Simulation summary

At the PET-OMat-S (machine-learned potential) level, Ca₂NiSi₃ (P6̄2m, no. 189) shows an elastic stiffness constant C44 of 25.12 GPa, a polycrystalline Poisson's ratio ν (Hill average) of 0.312, a polycrystalline P-wave velocity of 5.441 km s⁻¹, a shear sound speed (polycrystalline) of 2.846 km s⁻¹ and an elastic Debye temperature θ_D of 350.4 K.
According to MACE-MPA-0 (machine-learned potential), ZrAu₆Al (P4/mmm, no. 123) has an elastic stiffness constant C44 of 19.66 GPa, a polycrystalline Poisson's ratio ν (Hill average) of 0.447, a polycrystalline P-wave velocity of 3.131 km s⁻¹, a shear sound speed (polycrystalline) of 0.971 km s⁻¹ and an elastic Debye temperature θ_D of 125.5 K.
According to SevenNet-l3i5 (machine-learned potential), ZrNi₂Si (P6₃/mmc, no. 194) has an elastic stiffness constant C44 of 52.76 GPa, a polycrystalline Poisson's ratio ν (Hill average) of 0.361, a polycrystalline P-wave velocity of 5.854 km s⁻¹, a shear sound speed (polycrystalline) of 2.731 km s⁻¹ and an elastic Debye temperature θ_D of 379.8 K.
According to PET-MAD-S 1.6 (machine-learned potential), TaSi₇C₃Ge₅ (R3m, no. 160) has an elastic stiffness constant C44 of 47.31 GPa, a polycrystalline Poisson's ratio ν (Hill average) of 0.287, a polycrystalline P-wave velocity of 6.237 km s⁻¹, a shear sound speed (polycrystalline) of 3.408 km s⁻¹ and an elastic Debye temperature θ_D of 438.3 K.
At the PET-OMat-S (machine-learned potential) level, PdPtAu₇ (P3̄1m, no. 162) shows an elastic stiffness constant C44 of 16.52 GPa, a polycrystalline Poisson's ratio ν (Hill average) of 0.438, a polycrystalline P-wave velocity of 3.129 km s⁻¹, a shear sound speed (polycrystalline) of 1.036 km s⁻¹ and an elastic Debye temperature θ_D of 135.7 K.
According to PET-OMat-S+D3(BJ) (machine-learned potential), wurtzite InN (P63mc) has an elastic stiffness constant C44 of 54.56 GPa, a polycrystalline Poisson's ratio ν (Hill average) of 0.304, an empirical Vickers hardness estimate of 8.753 GPa, a polycrystalline P-wave velocity of 5.511 km s⁻¹, a shear sound speed (polycrystalline) of 2.922 km s⁻¹ and an elastic Debye temperature θ_D of 387.8 K. In the lab, it shows a Vickers hardness of 11.2 GPa and a Debye temperature of 660 K (298 K). In the lab, InN (P63mc) shows a C44 of 55 GPa (film, grazing-incidence inelastic x-ray scattering).
According to PET-OMAD-S (machine-learned potential), Ti₅Ru₃ (P4/mmm, no. 123) has an elastic stiffness constant C44 of 77.05 GPa, a polycrystalline Poisson's ratio ν (Hill average) of 0.280, a polycrystalline P-wave velocity of 6.039 km s⁻¹, a shear sound speed (polycrystalline) of 3.339 km s⁻¹ and an elastic Debye temperature θ_D of 453.3 K.
According to SevenNet-0 (machine-learned potential), Co₃CuIn₂ (P3m1, no. 156) has an elastic stiffness constant C44 of 38.17 GPa, a polycrystalline Poisson's ratio ν (Hill average) of 0.384, a polycrystalline P-wave velocity of 4.688 km s⁻¹, a shear sound speed (polycrystalline) of 2.035 km s⁻¹ and an elastic Debye temperature θ_D of 278.3 K.
According to DFT-PBEsol, VCoSi (F4̄3m, no. 216) has an elastic stiffness constant C44 of 118.1 GPa, a polycrystalline Poisson's ratio ν (Hill average) of 0.271, a polycrystalline P-wave velocity of 7.822 km s⁻¹, a shear sound speed (polycrystalline) of 4.381 km s⁻¹ and an elastic Debye temperature θ_D of 619.2 K.
According to DFT-PBEsol, Ti₂Al₃Co₃ (R3̄m, no. 166) has an elastic stiffness constant C44 of 81.36 GPa, a polycrystalline Poisson's ratio ν (Hill average) of 0.254, a polycrystalline P-wave velocity of 7.034 km s⁻¹, a shear sound speed (polycrystalline) of 4.040 km s⁻¹ and an elastic Debye temperature θ_D of 568.1 K.
According to DFT-PBEsol, Fe₇Ru (Fm3̄m, no. 225) has an elastic stiffness constant C44 of 233.1 GPa, a highest spin magnetic moment among all atomic sites of 1.815 μB and a polycrystalline Poisson's ratio ν (Hill average) of 0.301.
At the EAM (force field) level, Ti3Fe2Pt (P4/mmm) (remark: doubtful: it relaxed to a cell whose proportions differ from the given one's by over 8%) shows an elastic stiffness constant C44 of 83.11 GPa, a polycrystalline Poisson's ratio ν (Hill average) of 0.376, a polycrystalline P-wave velocity of 4.775 km s⁻¹, a shear sound speed (polycrystalline) of 2.131 km s⁻¹ and an elastic Debye temperature θ_D of 291.9 K.
According to MACE-MPA-0 (machine-learned potential), V₇Cu (I4/mmm, no. 139) has an elastic stiffness constant C44 of 42.66 GPa, a polycrystalline Poisson's ratio ν (Hill average) of 0.367, a polycrystalline P-wave velocity of 5.738 km s⁻¹, a shear sound speed (polycrystalline) of 2.631 km s⁻¹ and an elastic Debye temperature θ_D of 374.5 K.
According to PET-OMAD-S (machine-learned potential), Sc4AlC2Pb (P-6m2) has an elastic stiffness constant C44 of 36.93 GPa, a polycrystalline Poisson's ratio ν (Hill average) of 0.248, a polycrystalline P-wave velocity of 5.300 km s⁻¹, a shear sound speed (polycrystalline) of 3.069 km s⁻¹ and an elastic Debye temperature θ_D of 388.2 K.
According to HISS, Cu₃Ga (Pm3̄m, no. 221) has an elastic stiffness constant C44 of 85.23 GPa, a polycrystalline Poisson's ratio ν (Hill average) of 0.367, a polycrystalline P-wave velocity of 4.519 km s⁻¹, a shear sound speed (polycrystalline) of 2.069 km s⁻¹ and an elastic Debye temperature θ_D of 299.4 K.
At the Stillinger-Weber (force field) level, ordered Hg₀.₅Zn₀.₅S₀.₅Se₀.₅ (P6₃mc, no. 186) shows an elastic stiffness constant C44 of 25.63 GPa, a polycrystalline Poisson's ratio ν (Hill average) of 0.323, a polycrystalline P-wave velocity of 4.077 km s⁻¹, a shear sound speed (polycrystalline) of 2.083 km s⁻¹ and an elastic Debye temperature θ_D of 240.8 K.
According to MACE-MPA-0 (machine-learned potential), TiMnRu₂ (P4/mmm, no. 123) has an elastic stiffness constant C44 of 115.2 GPa, a polycrystalline Poisson's ratio ν (Hill average) of 0.289, a polycrystalline P-wave velocity of 6.574 km s⁻¹, a shear sound speed (polycrystalline) of 3.579 km s⁻¹ and an elastic Debye temperature θ_D of 492.7 K.
According to PET-OMat-S (machine-learned potential), TiCr₆Ge₆ (P6/mmm, no. 191) has an elastic stiffness constant C44 of 100.6 GPa, a polycrystalline Poisson's ratio ν (Hill average) of 0.247, a polycrystalline P-wave velocity of 6.331 km s⁻¹, a shear sound speed (polycrystalline) of 3.667 km s⁻¹ and an elastic Debye temperature θ_D of 505.3 K.
According to DFT-PBEsol, BaAu₄Bi₄ (I4/m, no. 87) has an elastic stiffness constant C44 of 6.12 GPa, a polycrystalline Poisson's ratio ν (Hill average) of 0.421, a polycrystalline P-wave velocity of 2.235 km s⁻¹, a shear sound speed (polycrystalline) of 0.824 km s⁻¹ and an elastic Debye temperature θ_D of 92.60 K.
At the SevenNet-l3i5 (machine-learned potential) level, Mo5Al2C3 (R-3m) shows an elastic stiffness constant C44 of 75.96 GPa, a polycrystalline Poisson's ratio ν (Hill average) of 0.365, a polycrystalline P-wave velocity of 6.104 km s⁻¹, a shear sound speed (polycrystalline) of 2.814 km s⁻¹ and an elastic Debye temperature θ_D of 401.8 K.
According to MACE-MPA-0 (machine-learned potential), Nb₇Pt (I4/mmm, no. 139) has an elastic stiffness constant C44 of 38.99 GPa, a polycrystalline Poisson's ratio ν (Hill average) of 0.392, a polycrystalline P-wave velocity of 5.355 km s⁻¹, a shear sound speed (polycrystalline) of 2.256 km s⁻¹ and an elastic Debye temperature θ_D of 291.1 K.
At the Stillinger-Weber (force field) level, ordered CdSe₀.₅Te₀.₅ (R3m, no. 160) shows an elastic stiffness constant C44 of 22.36 GPa, a polycrystalline Poisson's ratio ν (Hill average) of 0.282, a polycrystalline P-wave velocity of 3.698 km s⁻¹, a shear sound speed (polycrystalline) of 2.038 km s⁻¹ and an elastic Debye temperature θ_D of 215.9 K.
According to DFT-PBEsol, Mn23Si6 (Fm-3m) (at 1.5 GPa) has an elastic stiffness constant C44 of 120.3 GPa, a highest spin magnetic moment among all atomic sites of 3.313 μB, a polycrystalline Poisson's ratio ν (Hill average) of 0.291, a polycrystalline P-wave velocity of 6.792 km s⁻¹, a shear sound speed (polycrystalline) of 3.690 km s⁻¹ and an elastic Debye temperature θ_D of 545.9 K.
At the EAM (force field) level, Ta₃Co₃Cu₄ (P3m1, no. 156) shows an elastic stiffness constant C44 of 42.55 GPa and a polycrystalline Poisson's ratio ν (Hill average) of 0.409.
At the PET-OMAD-S (machine-learned potential) level, TiCuAg (P6/mmm) shows an elastic stiffness constant C44 of 20.22 GPa, a polycrystalline Poisson's ratio ν (Hill average) of 0.361, a polycrystalline P-wave velocity of 4.739 km s⁻¹, a shear sound speed (polycrystalline) of 2.207 km s⁻¹ and an elastic Debye temperature θ_D of 301.8 K.
At the PET-OMat-S (machine-learned potential) level, NiCu₁₀Al₃ (P3m1, no. 156) shows an elastic stiffness constant C44 of 52.29 GPa, a polycrystalline Poisson's ratio ν (Hill average) of 0.327, a polycrystalline P-wave velocity of 5.183 km s⁻¹, a shear sound speed (polycrystalline) of 2.629 km s⁻¹ and an elastic Debye temperature θ_D of 378.5 K.
At the PET-OMat-S (machine-learned potential) level, RePd₅Sn (P4/mmm, no. 123) shows an elastic stiffness constant C44 of 65.82 GPa, a polycrystalline Poisson's ratio ν (Hill average) of 0.333, a polycrystalline P-wave velocity of 4.419 km s⁻¹, a shear sound speed (polycrystalline) of 2.209 km s⁻¹ and an elastic Debye temperature θ_D of 287.1 K.
At the MACE-MPA-0 (machine-learned potential) level, NbZr3SnO10 (R3m) shows an elastic stiffness constant C44 of 112.5 GPa, a polycrystalline Poisson's ratio ν (Hill average) of 0.312, a polycrystalline P-wave velocity of 6.585 km s⁻¹, a shear sound speed (polycrystalline) of 3.444 km s⁻¹ and an elastic Debye temperature θ_D of 507.2 K.
At the PET-OMat-S (machine-learned potential) level, PtZn2Al (P63/mmc) shows an elastic stiffness constant C44 of 33.66 GPa, a polycrystalline Poisson's ratio ν (Hill average) of 0.327, a polycrystalline P-wave velocity of 4.417 km s⁻¹, a shear sound speed (polycrystalline) of 2.238 km s⁻¹ and an elastic Debye temperature θ_D of 297.0 K.
At the PET-OMAD-S (machine-learned potential) level, KMgBiI6 (P312) shows an elastic stiffness constant C44 of 4.54 GPa, a polycrystalline Poisson's ratio ν (Hill average) of 0.334, a polycrystalline P-wave velocity of 1.905 km s⁻¹, a shear sound speed (polycrystalline) of 0.951 km s⁻¹ and an elastic Debye temperature θ_D of 90.93 K.
At the SevenNet-0 (machine-learned potential) level, MnPt₄Ni₅ (P4/m, no. 83) shows an elastic stiffness constant C44 of 91.85 GPa, a polycrystalline Poisson's ratio ν (Hill average) of 0.352, a polycrystalline P-wave velocity of 4.410 km s⁻¹, a shear sound speed (polycrystalline) of 2.105 km s⁻¹ and an elastic Debye temperature θ_D of 300.0 K.
At the SevenNet-0 (machine-learned potential) level, MgTi₂C (R3m, no. 160) shows an elastic stiffness constant C44 of 23.67 GPa and a polycrystalline Poisson's ratio ν (Hill average) of 0.305.